Calculated properties

AgF2H in No. 166 (ε_biax = -1% in the (0001) plane) was studied in rSCAN, where its average volume per atom equals 14 A^3/atom. Mn4FePtPd4 in No. 99 (with the lattice vectors of Mn4FePtNi4) was studied in AM05, where its electronic density of states near the Fermi level (within about 0.2 eV) equals 0.718 states/eV per atom, its spin polarization near E_F equals -18.84 % and its maximum local spin moment equals 3.668 Bohr magnetons. ScBiS3 in R3c was studied in PET-OMAD-S (machine-learned potential), where its G_Hill equals 24.96 GPa, its Young's modulus (Voigt–Reuss–Hill average) equals 66.30 GPa, its C11 equals 98.11 GPa, its C12 equals 54.08 GPa, its C13 equals 48.68 GPa and its C33 equals 82.70 GPa. Pd5AuAgIn5 in No. 8 (ε_biax = -1% in the (100) plane) was studied in GGA-PBEsol, where its electronic density of states near the Fermi level (within about 0.4 eV) equals 0.374 states/eV per atom, its total energy per atom referenced to zero strain equals 2.673 meV/atom and its ⟨σ_∥⟩ (tension positive) equals -2.036 GPa. Within rev-vdW-DF2, ordered BiScSe2Te0.25S0.75 in No. 6 is found to have a crystal density of 5.890 g/cm³, an average nearest-neighbor distance ⟨d_NN⟩ of 2.742 Å, an a-axis lattice constant of 6.882 Å, a b-axis length of 3.989 Å, a lattice parameter c of 19.37 Å and a lattice angle β of the conventional cell of 97.13 deg. Ca3Mg2Cu2P4 in P-3m1 was studied in GGA-PBEsol, where its lowest zone-center optical phonon frequency (negative if imaginary) equals 73.34 cm⁻¹, its onset energy of strong light absorption (abs. coeff. 10/μm) equals 1.901 eV, its spectral reflectance at 589 nm equals 46.10 %, its refractive index at a wavelength of 589 nm equals 4.901, its extinction coefficient k at 589 nm equals 1.245 and its refractive index at a wavelength of 193 nm equals 1.478. Within MACE-MPA-0 (machine-learned potential), Y2Au3Si in No. 25 is found to have a lowest zone-center optical phonon frequency (negative if imaginary) of 52.07 cm⁻¹. C6H8N10O10 in No. 2 (ε_biax = -0.5% in the (001) plane) was studied in rVV10, where its average volume per atom equals 10 A^3/atom. As measured, unstrained C6H8N10O10 (P-1) has a volume of 10.11 Å³/atom (173 K, diffraction). Within MS2, AlB2-type TaB2 (under uniaxial strain of +1.2% in the [11-20] direction) is found to have an electronic density of states near the Fermi level (within about 0.2 eV) of 0.325 states/eV per atom, an average band velocity magnitude at E_F of 8.977 10⁵ m/s, a total energy per atom referenced to zero strain of 2.232 meV/atom and a uniaxial stress (+ tensile, − compressive) of 6.486 GPa. SrCu2SiS4 in No. 112 (P = 3 GPa) was studied in r²SCAN (remark: doubtful), where its electron effective mass equals 0.42 m_e. CaTcF6 in No. 148 was studied in HLE17 (remark: doubtful: the average over energy may be far from the value at the Fermi level itself, and can even change the other way), where its electronic density of states near the Fermi level (within about 0.2 eV) equals 2.014 states/eV per atom. Within PBEsol+DMFT, VMo2PtS8 in No. 10 (with the lattice vectors of VMo2PtSe8) is found to have a largest long-lived d-shell local moment in the paramagnetic state of 1.069 Bohr magnetons, a largest instantaneous d-shell magnetic moment of 1.947 Bohr magnetons and a quasiparticle mass enhancement factor m*/m_b of 1.823.